Computed values

formula  symmetry  system  measured  theory  remark  result
Sr4MoO6  R-3c  In substituting for Sr (6-fold site), 1 in 16  -  LDA  -  N(E) within ~0.4 eV of E$_F$ 0.340 states/eV per atom; spin polarisation in the vicinity of the Fermi level 56.60 %; total magnetic moment per cell 8.799 Bohr magnetons; highest spin magnetic moment among all atomic sites 1.671 Bohr magnetons
Ag3Cd2BiO6  C2/m  (010) surface, 10.1 Å film  -  v2-sregTM  -  ionisation energy 5.1 eV
Tl$_4$Br$_3$At  Cmmm  cadmium replacing thallium (next to 2 At and 4 Br), 1/16 substitution  -  r2SCAN  -  substitutional energy 1.4 eV
(11-20) Cr$_2$HfVN$_4$ surface  R3m  6.0 Å thick film  -  r2SCAN  doubtful  EA 3.8 eV
Ca3Cu4Si2  C2/m  (010) surface, 8.0 Å film  -  PBEsol  -  surface energy γ 1.2 J/m^2
(11-20) AgInSn surface  R3m  6.7 Å thick film  -  MACE-MPA-0 (machine-learned potential)  -  surface energy γ 0.3 J/m^2
SiP  Pnnm  -  SiP (Cmc21): band gap 1.71 eV  HSE06  -  calculated VBM–CBM gap 1.4 eV
MnP-type IrSi  Pnma  (110) surface, 5.6 Å film  -  PBEsol  -  N(E) within ~0.2 eV of E$_F$ 0.607 states/eV per atom
(110) ZrCu$_2$Zn surface  Fm-3m  4.3 Å thick film  -  MS1  -  work function Φ 4.1 eV
Ba$_3$Ge$_4$  Cmmm  neutral vacancy on the germanium sublattice (site 1 of 4), Ba-rich environment, 28 atoms per supercell  -  r2SCAN  doubtful: it includes the strain energy of another functional's geometry  defect formation enthalpy ΔH$_f$ 0.0 eV
RuAgO$_4$  C2/c  neutral vacancy on the oxygen sublattice (site 2 of 2), 24-atom simulation cell, with respect to the elemental phases  -  r2SCAN  doubtful: it includes the strain energy of another functional's geometry  defect formation enthalpy ΔH$_f$ 2.0 eV
B$_6$N$_5$P  Pmm2  neutral vacancy on the phosphorus sublattice, 48-atom simulation cell, with respect to the elemental phases  -  rev-vdW-DF2  doubtful: it includes the strain energy of another functional's geometry  defect formation enthalpy ΔH$_f$ 0.6 eV
(0001) hexagonal Mo₃RbSe₃ surface  #176  4.5 Å thick film  -  HSE06  -  EA 3.9 eV
PNO  Cc  -  -  r2SCAN+D3(BJ)-ATM  -  calculated width of the largest electronic gap close to E$_F$ 5.780 eV; calculated energy gap between occupied and unoccupied states 5.780 eV
HCdOF  -  (010)-cut slab, thickness: approx. 11 Å, indexing: ordered cell  -  r2SCAN  -  EA 4.4 eV
La$_3$B$_4$  Immm  -  -  PBEsol  -  V/N 19 A^3/atom
FePt3Ni4  Immm  (010) surface, 3.7 Å film  -  LDA  -  net magnetic moment μ 0.9 μB per atom
Sc3O  P63/mcm  neutral Sc interstitial, 24-atom cell, O-rich  -  HSE06  doubtful: it includes the strain energy of another functional's geometry  defect formation enthalpy ΔH$_f$ 5.2 eV
(010) Y$_2$Cu$_2$O$_5$ surface  C2/m  5.8 Å thick film  -  HISS  doubtful: this k-mesh is coarse for a metal  ionisation energy 4.7 eV
MoW$_2$Mn$_6$Si$_3$  C2/m  -  -  PET-OMat-S (machine-learned potential)  -  shear sound speed (polycrystalline) 3.516 km/s; Debye temperature derived from elastic moduli 508.1 K
CsReF$_6$  R-3  bromine replacing fluorine, 1/18 substitution  -  LDA  -  total magnetic moment per cell 6 Bohr magnetons; highest spin magnetic moment among all atomic sites 1.493 Bohr magnetons
(100) MnFe$_3$ surface  I4/mmm  6.9 Å thick film  -  BEEF-vdW  doubtful  net magnetic moment μ 1.5 μB per atom
Cd$_6$HgTe$_7$  R3m  neutral vacancy on the cadmium sublattice (site 6 of 6), 42-atom simulation cell, with respect to the elemental phases  -  vdW-DF-cx  doubtful: it includes the strain energy of another functional's geometry  defect formation enthalpy ΔH$_f$ 2.4 eV
(010) Cu$_2$InSe$_2$S surface  Cc  11.7 Å thick film  -  r2SCAN  -  surface energy γ 0.5 J/m^2
(100) Cd$_3$SnSe$_4$ surface  I-42m  12.5 Å thick film  -  HISS  -  calculated minimum direct band gap 1.306 eV
(10-10) Fe$_5$Si surface  P-3m1  6.8 Å thick film  -  HSE06  doubtful: it includes the strain energy of another functional's geometry  surface energy γ 2.2 J/m^2
AgNCO  P2$_1$/m  mercury replacing silver, 1/8 substitution  -  r2SCAN+rVV10  -  substitutional energy 1.1 eV
BaCd$_2$  Imma  -  -  r2SCAN  -  V/N 32 A^3/atom
HfPtPd$_2$Te$_8$  P3m1  neutral tellurium interstitial, cell size N$_{atoms}$ = 36  -  r2SCAN-L  -  N(E) within ~0.4 eV of E$_F$ 0.406 states/eV per atom
HfTiNbSn  P4mm  -  -  PBEsol  -  Debye temperature derived from elastic moduli 295.4 K
Au2In  I4/mcm  (101) surface, 11.4 Å film  -  GAM  -  N(E) within ~0.2 eV of E$_F$ 0.391 states/eV per atom
CoNi$_3$Cu$_2$Al$_6$  P4mm  -  -  PBEsol  -  bulk modulus B$_0$ 160 GPa